Calculated properties

We ran PET-OMAD-S (machine-learned potential) on LiGaSnSe$_4$ [C2, No. 5] and found that its volume is 26 Å³ per atom. When C$_{20}$H$_{16}$Br$_2$ [P-1, No. 2] (-0.8% isotropic strain within the (001) plane) is calculated with r²SCAN+rVV10, the volume is 10 Å³ per atom. Experimentally, unstrained C20H16Br2 (P-1) has a volume of 10.60 Å³/atom (133 K, diffraction). When Ge5Sn [Cmmm] is calculated with PBEsol, the volume is 20 Å³ per atom. We ran MACE-MPA-0 (machine-learned potential) on Cu$_7$Ag [P-6m2, No. 187] and found that its volume is 13 Å³ per atom. We ran HSE06+D3 on carbon tetraiodide (CI$_4$) [I-42m, No. 121] (-1.6% [110] uniaxial strain) and found that its volume is 40 Å³ per atom. When zirconium dioxide (ZrO$_2$) [Pnma, No. 62] (at a pressure of 1.5 GPa) is calculated with PBEsol, the volume is 21 Å³ per atom. In the lab, ZrO2 (P21/c) at ambient pressure shows a volume of 11.74 Å³/atom (diffraction). When Au3Ni5 [I-4m2] is calculated with r2SCAN (remark: doubtful), the volume is 13 Å³ per atom. When IrGa [P21/c] is calculated with PET-OMat-S (machine-learned potential), the volume is 15 Å³ per atom. In experiments on IrGa (Pm-3m), the volume is 13.55 Å³/atom (diffraction). When CrAu$_4$ [C2/m, No. 12] is calculated with PBEsol, the volume is 16 Å³ per atom. We ran MACE-MPA-0 (machine-learned potential) on CsRb3Pd2H8 [P-4] and found that its volume is 22 Å³ per atom. We ran SevenNet-l3i5 (machine-learned potential) on LuSb2O4Cl [No. 123] and found that its volume is 16 Å³ per atom. We ran vdW-DF-cx on Cs2HfClBr5 [I4mm] and found that its volume is 34 Å³ per atom. When PdIn [C2/m, No. 12] is calculated with MACE-MPA-0 (machine-learned potential), the volume is 19 Å³ per atom. We ran SevenNet-0 (machine-learned potential) on Sc$_4$PdPt$_2$Ga [R-3m, No. 166] (+1.5% [0001] uniaxial strain) and found that its volume is 18 Å³ per atom. When HfCoSi [Pnma] (+2% biaxial strain in the (010) plane) is calculated with MACE-MPA-0 (machine-learned potential), the volume is 15 Å³ per atom. We ran r2SCAN on CdFeC$_2$O$_6$ [R-3, No. 148] (antiferromagnetic order between adjacent (10-11) planes) and found that its volume is 11 Å³ per atom.